First-principles data

* KZnCrF₆ (space group #166): r2SCAN+U largest atomic magnetic moment 2.38 μB, volume magnetization μ_0M 0.00 T, FM stabilisation energy against the most favourable competing order -18.7 meV per magnetic atom
* Ca3WO6 (space group P21/c): r²SCAN cell volume per atom 12.8 A^3/atom [measured: volume 12.91 Å³/atom (diffraction)]
* Ca₂BeIrO₆ (space group #7): r²SCAN calculated band gap 0.99 eV
* NbI₄Cl (space group #79): HSE calculated min. direct gap 1.66 eV
* NiGa₂ (space group #225): r²SCAN incompressibility 123 GPa
* Li₃Mo₃O₈ (space group #160): r²SCAN enthalpy of formation -2.18 eV/atom
* SbC2F3 (space group Pm): r2SCAN+rVV10 cell volume per atom 13.7 A^3/atom
* Mn₇O₈ (space group #225), double counting: following, kelvin: 600: PBEsol+DMFT at 600 K share of the density of states projected onto magnetic ions at the poorer gap edge in dynamical mean-field theory (0 if there is no gap or a wide band sets it) 2 %
* NaAlTe₂ (space group #140): HSEsol magnetic moment 0.00 μB per atom
* Ba₂CoO₄ (space group #12): r2SCAN+U largest atomic magnetic moment 2.96 μB, volume magnetization μ_0M 0.00 T, FM stabilisation energy against the most favourable competing order -20 meV per magnetic atom [measured: Ba2CoO4 (P21/c): ordered moment 2.69 μB (for Co, at 5 K, by neutron diffraction, on a single crystal)]
* alpha-Ca(BH₄)₂ (space group #70): HSE calculated band gap 6.36 eV
* ZrIr₃B₄ (space group #176): r²SCAN density 13.44 g/cm^3, energy relative to competing phases 4 meV atom⁻¹, cohesive energy (E_coh) 7.05 eV/atom, total DOS at the Fermi energy 0.32 per eV per atom
* MgTe (space group Fm-3m): HSE enthalpy of formation -0.97 eV/atom [measured: MgTe (P63mc): formation enthalpy -1.08 eV/atom (powder, tabulated experimental enthalpy)]
* Ra₂MnIF₅ (space group #71): HSE calculated min. direct gap 5.31 eV, density 6.22 g/cm^3
* Rb₄Sn₉ (space group #107): HSE calculated min. direct gap 1.80 eV
* KCuCoSe₂ (space group #66): GGA-PBE largest atomic magnetic moment 1.99 μB, volume magnetization μ_0M 0.00 T, unsigned degree of spin polarisation at E_F 0.0 %, FM stabilisation energy against the most favourable competing order -24 meV per magnetic atom
* CsVMoCl₆ (space group #156): r2SCAN+U+rVV10 cell volume per atom 30.8 A^3/atom
* BaCaGe (space group #62): HSE magnetic moment 0.00 μB per atom
* KFe₃OF₈ (space group #123): r2SCAN+U largest atomic magnetic moment 4.07 μB, volume magnetization μ_0M 0.00 T, FM stabilisation energy against the most favourable competing order -195.6 meV per magnetic atom
* TiMo₂Al (space group #225): r²SCAN density 7.19 g/cm^3, energy relative to competing phases 331 meV atom⁻¹, cohesive energy (E_coh) 4.86 eV/atom, total DOS at the Fermi energy 1.43 per eV per atom
* ZnW₃N₆ (space group #194): r²SCAN cell volume per atom 9.6 A^3/atom
* Sr2ScUO6 (space group Fm-3m): r²SCAN density 6.23 g/cm^3, cohesive energy (E_coh) 6.52 eV/atom
* Fe₂ZrAl (space group #225): GGA-PBE largest atomic magnetic moment 0.53 μB, volume magnetization μ_0M 0.19 T, unsigned degree of spin polarisation at E_F 81 %, FM stabilisation energy against the most favourable competing order 15 meV per magnetic atom
* NbPtIn (space group #129): r²SCAN cell volume per atom 19.4 A^3/atom